Simulation summary

LDA predicts that orthorhombic Ti3Zr3Te4 (space group Amm2) has a density of states within about 0.4 eV of the Fermi energy of 0.822 states/eV per atom.

LDA predicts that STe2 (space group Fmmm) (remark: doubtful) has a density of states within about 0.4 eV of the Fermi energy of 0.471 states/eV per atom.

GGA-PBEsol gives pyrochlore V2Lu2O7 (space group Fd-3m) (+1.2% [110] uniaxial strain) a density of states within about 0.4 eV of the Fermi energy of 0.479 states/eV per atom, a spin polarization near the Fermi level of 97.82 %, a largest local magnetic moment (spin contribution) of 0.882 Bohr magnetons, a strain energy per atom of 1.093 meV atom⁻¹ and a σ (uniaxial, tension positive) of 2.669 GPa. When unstrained V2Lu2O7 (Fd-3m) is measured, the ordered moment is 0.97 μB (powder, for V, 5 K, SQUID saturation moment per V).

WC gives rhombohedral InRu2Cr (space group R-3m) (remark: not the ground state) a density of states within about 0.4 eV of the Fermi energy of 1.075 states/eV per atom and a largest local magnetic moment (spin contribution) of 1.732 Bohr magnetons.

GGA-PBEsol gives tetragonal Pb3Rh4Y4Si (space group I4mm) a density of states within about 0.4 eV of the Fermi energy of 0.717 states/eV per atom, a shear modulus (VRH average) of 35.44 GPa, a Young's modulus E in the Hill approximation of 93.64 GPa, a maximum zone-centre vibrational frequency of the computational cell of 293.8 cm-1, a mixing enthalpy with respect to P4/nmm YRhSi and P4/nmm YRhPb of 39.98 meV atom⁻¹ and a Poisson's ratio (Voigt–Reuss–Hill average) of 0.321.

HSE predicts that tetragonal CuZr2Hf (space group P4/mmm) has a density of states within about 0.4 eV of the Fermi energy of 0.687 states/eV per atom.

AM05 predicts that orthorhombic AgPdSrGe2 (space group F222) has a density of states within about 0.4 eV of the Fermi energy of 0.456 states/eV per atom.

optB88-vdW predicts that ZrTe (space group P4/nmm) has a density of states within about 0.4 eV of the Fermi energy of 0.634 states/eV per atom.